rhombohedral Ti₃S₂ in R32 by WC (remark: doubtful) -> D(E) averaged from about 0.2 eV below to about 0.2 eV above EF 0.569 states/eV per atom
alpha-NiS in P6₃/mmc, +2% biaxial strain parallel to (0001) by rSCAN -> D(E) averaged from about 0.2 eV below to about 0.2 eV above EF 0.635 states/eV per atom, Fermi-surface average of vF 3.555 10⁵ m/s, strain energy 7.225 meV atom⁻¹, mean in-plane stress σ∥ (positive = tensile) 4.736 GPa
tetragonal Ca₂LaCP in P4mm, +1.5% biaxial strain in (001), no Poisson relaxation by WC -> D(E) averaged from about 0.2 eV below to about 0.2 eV above EF 0.094 states/eV per atom
1T-PtSe2 in P-3m1 by r²SCAN+rVV10 -> D(E) averaged from about 0.2 eV below to about 0.2 eV above EF 0.137 states/eV per atom
211 MAX phase V₂AlC, +2% biaxial strain parallel to (0001) by DFT (PBEsol) -> D(E) averaged from about 0.2 eV below to about 0.2 eV above EF 0.566 states/eV per atom, strain energy 9.641 meV atom⁻¹, mean in-plane stress σ∥ (positive = tensile) 6.694 GPa
tetragonal CuO in P4₂/mmc, ε_[110] = +2%, uniaxial by AM05 -> D(E) averaged from about 0.2 eV below to about 0.2 eV above EF 0.549 states/eV per atom, Fermi-surface average of vF 3.023 10⁵ m/s, strain energy 0.060 meV atom⁻¹, stress along the uniaxial loading direction (positive for tension) 0.025 GPa
tetragonal LiScFe₂O₄ in P4/mmm by DFT (PBE) -> D(E) averaged from about 0.2 eV below to about 0.2 eV above EF 0.454 states/eV per atom, spin polarisation near the Fermi level -58.79 %, maximum spin magnetic moment on a single atom 2.616 Bohr magnetons
MnB2 in P6/mmm, -3.6% biaxial strain in the (11-20) plane, other dimensions held by optB88-vdW (remark: not the ground state) -> D(E) averaged from about 0.2 eV below to about 0.2 eV above EF 0.306 states/eV per atom, Fermi-surface average of vF 5.124 10⁵ m/s, spin polarisation near the Fermi level -1.23 %, maximum spin magnetic moment on a single atom 1.650 Bohr magnetons; vs observed: unstrained MnB2 (P6/mmm): ordered moment = 2.6 μB (powder, for Mn, neutron diffraction)
hexagonal TiReS₂Se₂ in P6̄m2, same cell size and shape as WReS₂Se₂ by r²SCAN+rVV10 -> D(E) averaged from about 0.2 eV below to about 0.2 eV above EF 0.428 states/eV per atom, spin polarisation near the Fermi level 31.48 %, maximum spin magnetic moment on a single atom 0.602 Bohr magnetons
monoclinic Pt₃PdSi₄ in Pm, +3.6% biaxial strain parallel to (100) by DFT (LDA) -> D(E) averaged from about 0.2 eV below to about 0.2 eV above EF 0.291 states/eV per atom
tetragonal ordered Si₀.₅Ge₀.₅ in I4̄m2 by DFT (PBE) -> D(E) averaged from about 0.2 eV below to about 0.2 eV above EF 0.357 states/eV per atom
trigonal ZrMoN₂ in P3̄m1 by LAK -> D(E) averaged from about 0.2 eV below to about 0.2 eV above EF 0.291 states/eV per atom, Fermi-surface average of vF 3.728 10⁵ m/s
hexagonal Cu₃PAs in P6̄m2 by revTPSS -> D(E) averaged from about 0.2 eV below to about 0.2 eV above EF 0.758 states/eV per atom
trigonal VSnSe₄ in P3̄m1, +2.25% biaxial strain parallel to (0001) by PBE+D3(BJ) -> D(E) averaged from about 0.2 eV below to about 0.2 eV above EF 0.534 states/eV per atom, spin polarisation near the Fermi level 74.07 %, maximum spin magnetic moment on a single atom 1.381 Bohr magnetons, strain energy 7.563 meV atom⁻¹, mean in-plane stress σ∥ (positive = tensile) 2.263 GPa
CaCu5-type LaCu₅ by AM05 -> D(E) averaged from about 0.2 eV below to about 0.2 eV above EF 0.662 states/eV per atom
CaF2-type CoSi₂ by DFT (PBEsol) -> D(E) averaged from about 0.2 eV below to about 0.2 eV above EF 0.337 states/eV per atom, Fermi-surface average of vF 7.628 10⁵ m/s
CdCuO2 in P4/mmm by DFT (PBE) -> D(E) averaged from about 0.2 eV below to about 0.2 eV above EF 0.598 states/eV per atom, Fermi-surface average of vF 3.425 10⁵ m/s
hexagonal NbMoSe₂Te₂ in P6̄m2 by optB88-vdW -> D(E) averaged from about 0.2 eV below to about 0.2 eV above EF 0.687 states/eV per atom
monoclinic Ag₂PNS₄ in Cm, +1.6% biaxial strain parallel to (001) by DFT (LDA) -> D(E) averaged from about 0.2 eV below to about 0.2 eV above EF 0.411 states/eV per atom, strain energy 0.438 meV atom⁻¹, mean in-plane stress σ∥ (positive = tensile) 0.267 GPa
hexagonal ordered W₀.₅Mo₀.₅PCl in P6̄m2 by DFT (LDA) -> D(E) averaged from about 0.2 eV below to about 0.2 eV above EF 0.854 states/eV per atom
tetragonal YNi₂B₂C in I4/mmm by DFT (PBEsol) -> D(E) averaged from about 0.2 eV below to about 0.2 eV above EF 0.479 states/eV per atom
tetragonal FeIr₃PtNi₃ in P4̄m2 by DFT (PBEsol) -> D(E) averaged from about 0.2 eV below to about 0.2 eV above EF 1.164 states/eV per atom, spin polarisation near the Fermi level 3.99 %, maximum spin magnetic moment on a single atom 2.447 Bohr magnetons
HfCl3 in P63/mcm, at 1 GPa by revTPSS (remark: doubtful) -> D(E) averaged from about 0.2 eV below to about 0.2 eV above EF 0.353 states/eV per atom
TaMoTe4 in P-6m2 by r²SCAN+rVV10 -> D(E) averaged from about 0.2 eV below to about 0.2 eV above EF 0.494 states/eV per atom